compound; symmetry; system; lab value; method; remark; average volume per atom [A^3/atom]
BaGa2Ge2O8; P21/c; -; volume = 15.61 Å³/atom (diffraction); hybrid DFT (HSE06); -; 16
Ge2Hf3; P4/mbm; -; -; MS2; -; 18
CuHgO6Se2; P21/c; -; volume = 14.51 Å³/atom (293 K, diffraction); DFT (r2SCAN); -; 15
orthorhombic AsCr; -; -; volume = 15.57 Å³/atom (diffraction); optB86b-vdW; -; 15
TlCr5Se8; C2/m; -; volume = 20.76 Å³/atom (diffraction); r2SCAN0; -; 22
MoO7TeZn2; P21; -; volume = 14.14 Å³/atom (293 K, diffraction); hybrid DFT (HSE06); -; 15
B11Li6O22Rb5; C2; -; volume = 12.34 Å³/atom (153 K, diffraction); DFT (LDA); -; 12
Ru2MnGe; Fm-3m; -; -; AM05; -; 13
Ba2GaSe4; P21/c; -; -; BLYP; -; 34
HgSO4; Pmn21; -; volume = 12.65 Å³/atom (diffraction); r2SCANh; -; 13
CaSnSiO5; C2/c; -; volume = 12.17 Å³/atom (diffraction); HSE06+D3; -; 12
palmierite-type O8P2Sr3; -; structure from r2SCAN relaxation; volume = 12.76 Å³/atom (300 K, diffraction); AFQMC; in a supercell of 13 atoms, carried to the infinite crystal by the RPA; 13